DFT results

r²SCAN+U predicts that Mn3O5 [C2/c] has a maximum on-site magnetic moment of 3.34 Bohr magnetons, a saturation magnetization of 1.57 T, a modulus of the electron spin polarization P(E_F) of 100 % and a FM stabilisation energy against the most favourable competing order of 10.3 meV per magnetic atom.

r²SCAN+rVV10 predicts that thenardite-type Cd2SiO4 has a D_calc of 6.08 g/cc, a decomposition energy (negative if stable) of -16 meV per atom and a cohesive energy (E_coh) of 4.81 eV atom⁻¹.

r²SCAN+rVV10 predicts that Cs2Bi2MnS5 [Pnma] has a D_calc of 5.01 g/cc, a decomposition energy (negative if stable) of 1 meV per atom and a cohesive energy (E_coh) of 3.54 eV atom⁻¹.

r2SCAN meta-GGA predicts that Ba3Ce4O9 [R3] has a volume per atom of 19.0 A^3/atom.

r2SCAN meta-GGA predicts that Cs2Ta4O11 [Imm2] has a volume per atom of 17.3 A^3/atom.

DD-r²SCANH with spin-orbit coupling gives Ra2HgWO6 [Fm-3m] a computed energy band gap of 4.10 eV.

HSE06 hybrid DFT gives Rb2GaH3 [R3m] a computed energy band gap of 2.45 eV.

HSEsol gives Li2CdSnS4 [Pmn21] a volume per atom of 22.2 A^3/atom. Measurements on it find a volume of 22.48 Å³/atom (296 K, diffraction).